| Formula | Symmetry | Case | observed | Theory | Result |
|---|---|---|---|---|---|
| CdGa4As4Se | R3m | +3% uniaxial strain along [11-20] | - | HSE06 | theoretical energy band gap 0.95 eV |
| InAl₃N₂P₂ | P3m1 | with the lattice vectors of GaAl₃N₂P₂ | - | HSE06 | theoretical energy band gap 0.51 eV |
| MgMnSi | P4/nmm | - | - | PBEsol | atomic volume 15.1 A^3/atom |
| Ti₁₀SeS₇ | P1 | with the lattice vectors of Pt₁₀SeS₇ | - | HSE06 | theoretical energy band gap 0.00 eV |
| beryllium telluride (BeTe) | P4₂/mnm | - | - | PBEsol | atomic volume 23.2 A^3/atom |
| orthorhombic tridymite (silica) | C222₁ | +2.4% (010) biaxial strain | unstrained SiO2 (C2221): volume = 15.08 Å³/atom (diffraction) | PBEsol | atomic volume 15.9 A^3/atom |
| Cu₃SbSe₄ | Fmm2 | - | Cu3SbSe4 (I-42m): volume = 22.59 Å³/atom (diffraction) | PET-OMat-S (machine-learned potential) | atomic volume 23.3 A^3/atom |
| Fe₇Pd₂ | P3̄m1 | with the lattice vectors of Fe₇Co₂ | - | LDA | net magnetic moment μ 1.76 μB per atom |